Formula & Space group & Theory & V/N [Å³ per atom] & expt. \\
\hline
NdZnSbO & P4/nmm & r2SCAN & 20.8 & - \\
Ta4SiTe4 & P4/mcc & r2SCAN+rVV10 & 29.6 & Ta4SiTe4 (Pbam): volume 25.67 Å³/atom (diffraction) \\
dolomite CaMg(CO3)2 & R-3 & r2SCAN & 10.6 & volume 10.65 Å³/atom (diffraction) \\
CaNiOsSi2 & I-4m2 & r2SCAN+rVV10 & 15.9 & - \\
rhombohedral LaAlO3 & R-3c & HSE06 & 10.8 & volume 10.85 Å³/atom (diffraction) \\
Cd7Sb2 & R-3m & r2SCAN+rVV10 & 24.7 & - \\
Ca3SnGe2Te6 & Pm & rev-vdW-DF2 & 30.7 & - \\
Li2BaGe & Pmmn & r2SCAN & 25.1 & - \\
Ta2Pt3S8 & Pbam & r2SCAN & 20.7 & - \\
PbHg2Br3Cl3 & R3 & r2SCAN+rVV10 & 29.0 & - \\
PrAg2Cd & Fm-3m & r2SCAN & 22.6 & - \\
K2TaO3(OH) & Cm & r2SCAN & 13.3 & - \\